HSE06 gives tetragonal CaCdMo$_2$O$_8$ in No. 82 (on the lattice of SrCaMo2O8) a calculated energy gap of 4.04 eV. r²SCAN gives trigonal BaSm$_2$Se$_3$ in No. 164 a formation energy from the elements of -2.34 eV/atom. HSE06@PBE predicts that HfZrSn2S8 in C2/m (+2.4% biaxial strain in the (001) plane) has a calculated energy gap of 0.96 eV. LDA predicts that rhombohedral BaMgAgGa in No. 160 (+3.6% uniaxial strain along [0001]) has an average DOS within approximately ±0.2 eV of the Fermi level of 0.649 states/eV per atom and a Fermi-surface average of v$_F$ of 3.732 10⁵ m/s. GGA-PBEsol gives orthorhombic Mg$_2$PN$_3$ in No. 36 (-0.75% uniaxial strain along [001]) a median energy of optical transitions of 8.826 eV, an E(ε) − E(0) of 0.303 meV atom⁻¹ and an applied uniaxial stress (σ > 0 for tension) of -1.085 GPa. HSE06 predicts that monoclinic SnAu$_2$SbBi$_2$ in No. 8 (remark: doubtful: it relaxed to a cell whose proportions differ from the given one's by over 8%) has a K$_0$ of 50 GPa. r²SCAN+rVV10 predicts that tetragonal CrGa$_3$ in No. 139 (remark: not the ground state) has an average DOS within approximately ±0.2 eV of the Fermi level of 0.328 states/eV per atom, a spin polarization P close to the Fermi level of 0.00 % and a maximum spin magnetic moment on a single atom of 2.949 Bohr magnetons. GGA-PBEsol gives rhombohedral MoNi$_3$ in No. 166 a cell volume per atom of 11.8 Å^3/atom. In the lab, MoNi3 (Pmmn) shows a volume of 11.90 Å³/atom (diffraction). PET-MAD-S 1.6 (machine-learned potential) gives tetragonal La$_2$CuAu$_3$In$_4$ in No. 115 a cell volume per atom of 23.2 Å^3/atom. LAK gives tetragonal ZrTi$_7$Au$_2$Ag$_2$ in No. 107 (+2.25% biaxial strain in the (001) plane, other dimensions held) an average DOS within approximately ±0.4 eV of the Fermi level of 0.641 states/eV per atom. PET-OMat-S (machine-learned potential) gives tetragonal BeZrIrAl in No. 111 a formation energy from the elements of -0.53 eV/atom. PET-OMat-S (machine-learned potential) predicts that orthorhombic Ni$_5$Al$_6$ in No. 71 has a formation energy from the elements of -0.62 eV/atom. HSEsol predicts that tetragonal WPtNi$_6$ in No. 123 has an average DOS within approximately ±0.2 eV of the Fermi level of 0.335 states/eV per atom. HSE06 predicts that monoclinic Sr$_2$CaB$_2$Se$_6$ in No. 12 (on the lattice of Ba2CaB2Se6) has a calculated lowest direct bandgap of 2.493 eV and a direction-averaged hole mass m$_h$ (harmonic mean) of 0.612 m_e. LDA gives orthorhombic KGaTe$_2$ in No. 66 (remark: doubtful: it includes the strain energy of another functional's geometry) a formation energy from the elements of -0.58 eV/atom. r²SCAN predicts that monoclinic Hf$_3$ZrC$_2$ in No. 12 has a cell volume per atom of 16.5 Å^3/atom. LDA predicts that an atomically thin sheet of TaSSe (+3% uniaxial strain along a shortest lattice vector) (remark: without LO-TO splitting) has a highest-frequency Γ mode without LO–TO splitting of 359 cm⁻¹. r²SCAN gives orthorhombic lead dioxide in No. 62 (+1% uniaxial strain along [010]) (remark: doubtful: the average over energy may be far from the value at the Fermi level itself, and can even change the other way) an average DOS within approximately ±0.4 eV of the Fermi level of 0.544 states/eV per atom. WC gives hexagonal SrCuSn in No. 194 an average DOS within approximately ±0.2 eV of the Fermi level of 0.899 states/eV per atom. GGA-PBEsol gives tetragonal Mn$_2$CuSnS$_4$ in No. 121 (on the lattice of Mn2AgSnS4) an average nearest-neighbor distance of 2.373 Å and an avg. NN distance at the Cu site (4 neighbors) of 2.321 Å. HSE06 gives NiAs-type barium oxide (-0.8% biaxial strain in the (11-20) plane) a calculated lowest direct bandgap of 3.852 eV, a median energy of optical transitions of 9.591 eV, an E(ε) − E(0) of 1.230 meV atom⁻¹ and a mean biaxial stress (tension positive) of -1.103 GPa. When unstrained BaO (NaCl type, Fm-3m) is measured, the smallest direct gap is 3.98 eV (single crystal, 2 K, direct gap at X point). GGA-PBEsol predicts that tetragonal HfRu$_2$Cu in No. 123 has an average DOS within approximately ±0.2 eV of the Fermi level of 1.131 states/eV per atom, a Fermi-surface average of v$_F$ of 3.377 10⁵ m/s, a Voigt–Reuss–Hill shear modulus of 93.25 GPa, a Young's modulus E in the Hill approximation of 246.0 GPa, a C11 of 317.8 GPa and a C12 of 166.7 GPa. MACE-MPA-0 (machine-learned potential) gives monoclinic Cs$_2$Al$_2$Se$_3$S in No. 6 a K$_0$ of 11 GPa. rev-vdW-DF2 predicts that rhombohedral Sr$_2$TeI$_2$ in No. 166 has a C13 of 10.03 GPa, a C33 of 21.60 GPa, a C44 of 7.74 GPa and a Hill-averaged Poisson ratio of 0.267. rev-vdW-DF2 gives AgAuS in C2/c a direction-averaged hole mass m$_h$ (harmonic mean) of 0.301 m_e. GGA-PBEsol predicts that rhombohedral SbAlO$_3$ in No. 160 has a formation energy from the elements of -2.19 eV/atom. HSE06 gives monoclinic Sn$_3$Ge$_4$SeTe$_6$ in No. 12 a calculated lowest direct bandgap of 0.503 eV. MS1 gives hexagonal Zr$_3$Co$_2$Cu$_3$ in No. 189 (remark: doubtful: it includes the strain energy of another functional's geometry) a formation energy from the elements of -0.22 eV/atom. GGA-PBEsol predicts that orthorhombic MnCo$_5$ in No. 65 has an average DOS within approximately ±0.2 eV of the Fermi level of 1.506 states/eV per atom, a spin polarization P close to the Fermi level of -4.30 % and a maximum spin magnetic moment on a single atom of 2.332 Bohr magnetons. PET-OMat-S (machine-learned potential) predicts that Ti2CrCoPt2Al2 in Pmmm has an energy relative to the P$\bar{4}$m2 ordering of 46.18 meV atom⁻¹. r²SCAN predicts that tetragonal YTa$_4$Mn$_5$ in No. 123 (remark: doubtful: it includes the strain energy of another functional's geometry) has a formation energy from the elements of 0.07 eV/atom. rVV10 predicts that monoclinic C$_6$H$_{14}$O$_5$ in No. 5 (at 6 GPa) (remark: without LO-TO splitting) has a highest-frequency Γ mode without LO–TO splitting of 3177 cm⁻¹.